## antifluorite Li<sub>2</sub>Se
r²SCAN+rVV10 results
ΔE<sub>f</sub>: -1.4 eV/atom
measured: formation enthalpy = -96 kcal/mol (298 K)

## half-Heusler MnPtSn (F-43m)
LAK results
net magnetic moment μ: 1.3 μB per atom
measured: saturation moment per atom = 1.17 μB (ground state)

## Zn2P2S6 (C2/m)
revPBE+D3 results
a-axis length: 5.887 Å
length of lattice vector b: 10.201 Å
c-axis lattice parameter: 6.499 Å
∠(a, c): 107.38 deg
measured: a = 5.958, b = 10.325, c = 6.765 Å (monoclinic layered, single crystal, single-crystal XRD, on the paper's own axes)

## Sc<sub>5</sub>Si<sub>3</sub> (P6<sub>3</sub>/mcm)
SCAN results
average volume per atom: 20 Å³ per atom

## B1 BaS
B3LYP results
bulk modulus B<sub>0</sub>: 41 GPa
measured: bulk modulus = 55.1 GPa (diamond-anvil powder XRD)

## α-TiPt
revTPSS results
local spin moment on Ti: 0.00 Bohr magnetons

## T′-Nd<sub>2</sub>CuO<sub>4</sub> (I4/mmm)
HSEsol results
remark: of the electrons alone, at long wavelengths
refractive index: 2.20
refractive index anisotropy (Δn): 0.280

## AgSbO<sub>3</sub> (Fd-3m)
HSE results
computed electronic band gap: 2.1 eV
measured: optical gap = 2.3 eV (at room temperature, by spectroscopic ellipsometry, on a polished pressed pellet)

## Bi2ZnB2O7 (Pba2)
PBE+D3 results
ΔE<sub>f</sub>: -1.8 eV/atom

## tetragonal Na<sub>3</sub>PS<sub>4</sub> (P-42<sub>1</sub>c)
LAK results
a-axis length: 6.915 Å
c-axis lattice parameter: 7.107 Å
measured: a = 6.956, c = 7.088 Å (tetragonal, powder XRD)

## cubic FeS<sub>2</sub>, geometry: r2SCAN
r²SCAN+DMFT at 600 K with a fixed double counting, paramagnetic results
computed electronic band gap: 1.4 eV

## Mg<sub>2</sub>Si (Fm-3m)
BEEF-vdW results
orientation-averaged shear modulus G: 47.7 GPa
polycrystalline Young's modulus E: 109 GPa
isotropic Poisson's ratio: 0.145
elastic stiffness constant C<sub>11</sub>: 114 GPa
elastic stiffness constant C<sub>12</sub>: 19.9 GPa
elastic stiffness constant C<sub>13</sub>: 19.9 GPa
measured: shear modulus = 47.6 GPa (Voigt average from measured stiffnesses), Young's modulus = 120 GPa (antifluorite), Poisson's ratio = 0.18, C11 = 121 GPa (300 K), C12 = 22 GPa